Computed values

With PBEsol, we obtain for orthorhombic PbCa3F8 (Cmmm, no. 65) ((001) in-plane biaxial strain of +3%) a theoretical minimum direct band gap of 4.797 eV.

Calculations on HfTiO4 (P-4m2) (at 9 GPa) with HSE06 yield a theoretical minimum direct band gap of 4.002 eV.

Calculations on Ruddlesden–Popper TiLaKO4 with B3LYP yield a theoretical minimum direct band gap of 4.481 eV. Measurements on it find a band gap of 4.09 eV (powder).

With B3PW91, we obtain for trigonal B2NP (P3m1, no. 156) (-0.5% uniaxial deformation along [1-100]) a theoretical minimum direct band gap of 2.360 eV.

Calculations on trigonal Zn2STe (P3m1, no. 156) with PBEsol yield a theoretical minimum direct band gap of 0.228 eV.

With PBE+D4, we obtain for demicheleite-(Br) (BiSBr) (Pnma, no. 62) (+1.2% uniaxial deformation along [001]) a theoretical minimum direct band gap of 1.983 eV. When BiSBr (Pnma) is measured, the smallest direct gap is 2.03 eV (film, photothermal deflection spectroscopy).

With HSE06, we obtain for rhombohedral Pb2SeTe (R-3m, no. 166) a theoretical minimum direct band gap of 0.817 eV. When PbSe0.5Te0.5 (alloy, Fm-3m) is measured, the band gap is 0.3 eV (300 K, optical gap).

Calculations on orthorhombic In2CdO4 (Imma, no. 74) ((001) in-plane biaxial strain of +1.5%) with PBE (remark: doubtful: the gap is so narrow that the bands may be crossed or inverted) yield a theoretical minimum direct band gap of 0.085 eV.